Simulation summary

K4H2ClBr (P2/m), -1.5% biaxial strain in the (001) plane by HSE06 → volume 28.4 Å³ per atom
Cd₃SSe₂ (P3m1) by SCAN → volume 27.4 Å³ per atom
LiCuSe (P-6m2) by vdW-DF → volume 19.9 Å³ per atom
ordered In₀.₅Al₀.₅P (P-4m2), +2% (001) biaxial strain by GGA-PBEsol → volume 23.1 Å³ per atom
Ag₂CdI₄ (silver tetraiodocadmate) (P-42m) by r²SCAN+D3(BJ)-ATM → volume 37.3 Å³ per atom
RbAg2CuS2 (I4/mmm) by GGA-PBEsol → volume 23.3 Å³ per atom
ordered La₂S₂Te₀.₅Se₀.₅ (C2/m) by PET-OMAD-S (machine-learned potential) → volume 33.9 Å³ per atom
ZnGa2GeN4 (Pm) by GGA-PBEsol → volume 11.4 Å³ per atom
Zn₃S₂Te (P6₃mc) by r²SCAN → volume 22.4 Å³ per atom
ScRhPt₂ (P4/mmm), -1% strain applied along the [100] axis by HISS → volume 15.1 Å³ per atom
CoPt8 (I4/mmm), -0.75% biaxial strain in the (001) plane by HSE03 → volume 14.9 Å³ per atom
alpha-PbBiVO₅, -1.5% strain applied along the [001] axis by r²SCAN → volume 16.2 Å³ per atom
YAgNiB₂C (I-4m2) by r²SCAN → volume 12.2 Å³ per atom
ordered Zn₀.₅Cd₀.₅P₂ (Pc) by vdW-DF-C09 → volume 21.2 Å³ per atom
ordered Ga₀.₅In₀.₅SbTe₃ (Imm2) by HSE06 → volume 30.0 Å³ per atom
GeSb3 (R-3m) by optB88-vdW → volume 31.2 Å³ per atom
C₃S₂ (tricarbon disulfide) (Cmce), at a pressure of 1 GPa by LDA → volume 17.0 Å³ per atom
SrTiF6 (Fm-3m) by WC → volume 19.6 Å³ per atom
CuAl₃ (P4/nmm) by rev-vdW-DF2 → volume 15.0 Å³ per atom
HfPd₂Zn (P6₃/mmc) by LAK → volume 17.6 Å³ per atom
In2GaBAs4 (Pmm2) by GGA-PBEsol → volume 22.7 Å³ per atom
chalcopyrite ZGP, +1% (110) biaxial strain by SevenNet-0 (machine-learned potential) → volume 20.7 Å³ per atom [lab value: unstrained ZnGeP2 (I-42d): volume 20.05 Å³/atom (diffraction)]
CaTl₂I₄ (C2/m), at a pressure of 2 GPa by GGA-PBEsol → volume 34.8 Å³ per atom
TiAl₂ (Pmmn) by HISS → volume 16.3 Å³ per atom [lab value: TiAl2 (Cmmm): volume 16.09 Å³/atom (diffraction)]